DFT results

According to PBEsol, the (100) surface of NaMnP in P4/nmm (5.6 Å film) has a net moment of 0.77 μB/atom.
According to MACE-MPA-0 (machine-learned potential), a sheet of ScBi3Sb4Se4Te8 has an energy of mixing from BiSbSeTe2 and ScSbSeTe2 as such sheets of -7.394 meV/atom.
In experiments on Co (P63/mmc), the ordered moment is 1.71 μB (powder, for Co), the plasma energy is 3.97 eV (Drude fit by eye to infrared optical constants) and the product of resistivity and mean free path is 12.2 10⁻¹⁶ Ω m² (film, by Fuchs' model, Fuchs-Sondheimer fit of resistivity against thickness). According to PBE, Co in Cmcm, No. 63 has a density of states within about 0.4 eV of the Fermi level of 0.985 states/eV per atom, a spin polarisation near the Fermi level of -59.77 %, a largest spin moment on one atom of 1.620 μB, a Drude plasma energy (mean over directions) of 6.322 eV and a resistivity times mean free path, ρλ (mean over directions) of 6.154 10⁻¹⁶ Ω m².
At the r²SCAN level, As substituting for Se in zinc-blende CdSe in F-43m (1 in 16) shows a substitution energy of 2.24 eV.
At the PBE level, the hcp Au (0001) surface (17.1 Å thick layer) shows a mean distance to the nearest neighbour of 2.922 Å, a distance between the film's outermost nuclei of 14.64 Å and a shortest distance between two atoms of 2.922 Å.
According to PBE, Sb-site As (AsSb) in CoCuInSb in Pmn2₁, No. 31 (12.5% As-doped) has a density of states within about 0.4 eV of the Fermi level of 0.619 states/eV per atom.
At the LDA level, Nb₂CO in R-3m, No. 166 shows a density of states within about 0.4 eV of the Fermi level of 0.350 states/eV per atom.
At the PBE0@PBE level, ordered In₁.₅Al₀.₅O₃ in R3, No. 146 shows a calculated band gap of 4.07 eV.
According to GFN1-xTB (tight binding), a neutral Ge-site vacancy (VGe) in ordered Si₀.₈₇₅Ge₀.₁₂₅ in P-43m, No. 215 (32-atom supercell) has a calculated gap between filled and empty levels of 0.000 eV.
According to PBEsol, Fe-site Mo (MoFe) in AlFeCo₂ in P4/mmm, No. 123 (12.5% Mo-doped) has a lattice constant a of 3.984 Å, a lattice constant c of 2.867 Å, a mean distance from the doped site to its 8 nearest neighbours of 2.474 Å and a change in volume per atom of 1.372 %.
According to MACE-MPA-0 (machine-learned potential), CuRh2O4 in Fd-3m has an energy of formation of -0.81 eV/atom.
According to r2SCAN+rVV10, a 2D form of orthorhombic SnSe in Pnma, No. 62 (1-layer) has an energy of formation of -0.33 eV/atom.
At the SevenNet-0 (machine-learned potential) level, Sn₃SiGe₂O₁₂ in P2, No. 3 (remark: doubtful: the cell and its end members may not have kept one structure) shows an energy of mixing from SnSiO4 and SnGeO4 in the P2 structure of 3.248 meV/atom.
At the PET-MAD-S 1.6 (machine-learned potential) level, Nb-site Sn (SnNb) in ordered Ta₀.₂₅Nb₀.₇₅N in P-6m2, No. 187 (1 in every 9 substituted) shows a substitution energy of 4.99 eV.
At the LDA level, the (10-10) surface of Nb2GaC in P63/mmc (13.4 Å film) shows a work function of 4.31 eV.
According to PBE+D3(BJ), S substituting for Te in Hf3Se4Te2 in P-3m1 (1 in 8) has a density of states within about 0.4 eV of the Fermi level of 0.175 states/eV per atom.
According to r²SCAN, a neutral Ni-site vacancy (VNi) in CoNiSi₄ in P4/mmm, No. 123 (24-atom supercell) has a density of states within about 0.4 eV of the Fermi level of 0.214 states/eV per atom.
At the PBEsol+D3(BJ) level, the InB₂P₃ (100) surface in Imm2, No. 44 (6.8 Å thick layer) shows an ionization energy of 5.32 eV.
According to PET-MAD-S 1.6 (machine-learned potential), InGaS₃ in R32, No. 155 has a lowest optical phonon at the zone centre (negative if imaginary) of 63.85 cm⁻¹.
At the WC level, Nb-site Mo (MoNb) (site 2 of 2) in LaYNb₂O₈ in C2, No. 5 (1 in every 4 substituted) shows a substitution energy of 3.20 eV.
According to HSE06@PBE, W₂MoO₉ in Cmmm, No. 65 has a calculated band gap of 1.91 eV.
According to SevenNet-0+D3(BJ) (machine-learned potential), the CdZnSeTe (11-20) surface in R3m, No. 160 (8.8 Å thick layer) has a surface energy of 0.42 J/m2.
At the r²SCAN level, Hg-site Ag (AgHg) in HgMnO₃ in Pm-3m, No. 221 (25% Ag-doped) (remark: doubtful) shows a density of states within about 0.4 eV of the Fermi level of 0.333 states/eV per atom and a spin polarisation near the Fermi level of 0.58 %.
As measured, undoped InP (F-43m) has a band gap of 1.35 eV (300 K). According to PBEsol, In-site Sn (SnIn) in cubic InP in F-43m, No. 216 (1 in every 16 substituted) has a calculated widest gap near the Fermi level of 0.430 eV and a calculated gap between filled and empty levels of 0.000 eV.
At the PBEsol level, the (100) surface of PtPdSi in I-4m2 (8.1 Å film) shows a work function of 5.07 eV.
At the HSE06@PBE level, the ordered Hf₀.₅Zr₀.₅O₂ (110) surface in I4₁/a, No. 88 (7.2 Å thick layer) shows an ionization energy of 7.16 eV.
According to PBE+D3, N-site S (SN) in Al₂NP in P3m1, No. 156 (1 in every 9 substituted) (remark: doubtful: it includes the strain energy of another functional's geometry) has a substitution energy of 0.07 eV.
At the PBE level, the YRu₂Si₂ (100) surface in I4/mmm, No. 139 (6.2 Å thick layer) (remark: doubtful: it includes the strain energy of another functional's geometry) shows a surface energy of 2.18 J/m2.
According to GLLB-SC, the TlYS₂ (11-20) surface in R-3m, No. 166 (4.0 Å thick layer) has a calculated band gap of 4.87 eV.
According to PBEsol, AuPTeI in Pmc2₁, No. 26 has a mean distance from P to its 3 nearest neighbours of 2.448 Å.
At the PBE+D3 level, a 2D form of CdBrI in P3m1, No. 156 (1-layer) shows an energy of formation of -0.87 eV/atom.
At the SevenNet-0 (machine-learned potential) level, Al-site Sn (SnAl) (site 2 of 5) in ordered AlP₀.₅As₀.₅ in P-3m1, No. 164 (1 in every 24 substituted) shows a substitution energy of 1.21 eV.